Simulation summary

Q: What does r²SCAN give for beta-Si3N4 in P63/m (+1% biaxial strain in the (0001) plane)?
A: The theoretical E$_g$ is 5.12 eV.
Experiment gives unstrained Si3N4 (amorphous) a band gap of 5.0 eV (298 K).

Q: What does GGA-PBEsol give for Ag3AuO2 in R-3m?
A: The atomic volume is 17.3 Å³ per atom.

Task: estimate the WC result for BaSi$_2$ in P6$_3$mc, hexagonal.
Answer: mean density of states in a window of roughly ±0.2 eV centred on E$_F$ 0.204 states/eV per atom

Task: estimate the r²SCAN result for PdCu4 in I4/m.
Answer: mean density of states in a window of roughly ±0.2 eV centred on E$_F$ 0.305 states/eV per atom

Task: estimate the optPBE-vdW result for Na$_2$HPS$_4$ in Cm, monoclinic.
Answer: formation energy from the elements -0.75 eV/atom

Task: estimate the DFT-LDA result for Ca2SiO4 in P21/m (remark: doubtful).
Answer: bulk modulus B$_0$ 127 GPa
Experimentally, Ca2SiO4 (P21/c) has a bulk modulus of 103 GPa (powder).

Q: What does GGA-PBEsol give for Cu$_4$PdSr in F$\bar{4}$3m, cubic?
A: The Voigt-Reuss-Hill Poisson ratio ν$_{VRH}$ is 0.346, the polycrystalline longitudinal sound velocity is 4.310 km s⁻¹, the polycrystalline shear wave velocity is 2.089 km s⁻¹ and the Debye temperature from elastic constants is 283.6 K.

Q: What does HSE give for AlSc$_2$N$_3$ in Pmmm, orthorhombic?
A: The theoretical E$_g$ is 1.45 eV.

Q: What does r²SCAN give for Ga$_3$NiLa in I4mm, tetragonal?
A: The ρ$_{0λ}$ along c is 14.44 10⁻¹⁶ Ω m².

Q: What does r²SCAN give for MgCrCl6 in R-3 (remark: without LO-TO splitting)?
A: The highest optical phonon frequency at Γ is 306 cm^-1.

Q: What does PET-MAD-S 1.6 (machine-learned potential) give for LaAl3C3 in P63/mmc?
A: The atomic volume is 13.4 Å³ per atom.

Task: estimate the GGA-PBEsol result for Ag$_2$IrY$_3$ in P$\bar{3}$m1, trigonal.
Answer: atomic volume 21.5 Å³ per atom

Task: estimate the GGA-PBEsol result for Ag$_2$MgSr$_3$ in P4/mmm, tetragonal.
Answer: atomic volume 30.5 Å³ per atom

Task: estimate the optB88-vdW result for AuGeSiP$_3$ in Cm, monoclinic (in the unit cell of AgGeSiP$_3$).
Answer: mean density of states in a window of roughly ±0.2 eV centred on E$_F$ 0.141 states/eV per atom

Q: What does SCAN give for ordered Ga$_{0.25}$Al$_{0.75}$P$_{0.5}$Sb$_{0.5}$ in P$\bar{4}$m2, tetragonal (remark: doubtful: it includes the strain energy of another functional's geometry)?
A: The formation energy from the elements is -0.41 eV/atom.

Q: What does r²SCAN+D3(BJ) give for SrCl$_2$ in P$\bar{3}$m1, trigonal?
A: The lowest optical-branch frequency at the BZ center (negative for an imaginary mode) is 164.9 cm^-1.

Task: estimate the r²SCAN+D3(BJ) result for Mg4SO3 in Amm2 (remark: doubtful).
Answer: directionally averaged hole effective mass (harmonic mean) 0.784 m0

Task: estimate the r²SCAN+rVV10 result for SrCaS4 in P2/c.
Answer: atomic volume 24.4 Å³ per atom

Q: What does HSE give for GaNi$_2$Pd in P4/mmm, tetragonal (+1.6% equibiaxial strain in (110)) (remark: doubtful: it relaxed to a cell whose proportions differ from the given one's by over 8%)?
A: The atomic volume is 13.2 Å³ per atom.

Task: estimate the HSE result for GaSc$_3$O in Pm$\bar{3}$m, cubic (remark: doubtful: it includes the strain energy of another functional's geometry).
Answer: formation energy from the elements -1.57 eV/atom

Q: What does r²SCAN give for BaHfP2O8 in P-3m1 (-1.5% biaxial strain in the (0001) plane)?
A: The static relative permittivity is 10.5.

Task: estimate the HSEsol result for CaLiAuAl in Cmc21.
Answer: mean density of states in a window of roughly ±0.2 eV centred on E$_F$ 0.348 states/eV per atom

Task: estimate the PET-MAD-S 1.6 (machine-learned potential) result for LiAlS2 in P-3m1.
Answer: formation energy from the elements -1.44 eV/atom

Q: What does BEEF-vdW give for ordered In$_{0.75}$Ga$_{0.25}$As in P$\bar{4}$m2, tetragonal (under biaxial strain of +1.5% in the (110) plane, other dimensions fixed) (remark: without LO-TO splitting)?
A: The highest optical phonon frequency at Γ is 224 cm^-1.

Q: What does GGA-PBEsol give for In$_2$PdIrMg$_4$ in P$\bar{6}$m2, hexagonal?
A: The atomic volume is 19.3 Å³ per atom.

Task: estimate the GGA-PBEsol result for ordered KNa$_{0.75}$Li$_{0.25}$S$_{0.5}$Se$_{0.5}$ in Fmm2, orthorhombic.
Answer: bulk modulus B$_0$ 24 GPa

Q: What does GGA-PBEsol give for Ca2MoInN in P4/mmm?
A: The mean density of states in a window of roughly ±0.2 eV centred on E$_F$ is 0.821 states/eV per atom, the spin polarization ratio near the Fermi energy is -44.02 %, the Hill shear modulus is 50.00 GPa, the modulus of elasticity (Hill average) is 124.1 GPa, the elastic stiffness constant C$_{11}$ is 139.5 GPa and the elastic stiffness constant C$_{12}$ is 0.56 GPa.

Q: What does EAM (force field) give for Ti4MoWAl6 in C2/m?
A: The atomic volume is 17.4 Å³ per atom.

Task: estimate the r²SCAN result for ordered In$_{0.2}$Ga$_{0.8}$N in R3m, rhombohedral (remark: without LO-TO splitting).
Answer: highest optical phonon frequency at Γ 737 cm^-1

Task: estimate the SevenNet-0 (machine-learned potential) result for Al$_4$AgNi$_2$Rh in P4/mmm, tetragonal.
Answer: Hill shear modulus 22.26 GPa, modulus of elasticity (Hill average) 63.46 GPa, elastic stiffness constant C$_{11}$ 193.2 GPa, elastic stiffness constant C$_{12}$ 105.2 GPa, elastic stiffness constant C$_{13}$ 134.5 GPa and elastic stiffness constant C$_{33}$ 144.7 GPa

Task: estimate the r²SCAN+D4 result for TlLiCa3O4 in Cm.
Answer: mean electronic dielectric constant ε$_∞$ 4.161 and direction-averaged n(0) 2.040

Task: estimate the vdW-DF2 result for MnIr2Al in Fm-3m (on the lattice of MnCo2Al).
Answer: lowest optical-branch frequency at the BZ center (negative for an imaginary mode) 203.3 cm^-1